In the lab, CsAgO (I4/mmm) shows a volume of 26.96 Å³/atom (diffraction). Calculations on tetragonal CsAgO in #139 with DFT (PBEsol) yield a volume of 26.3 Å³ per atom.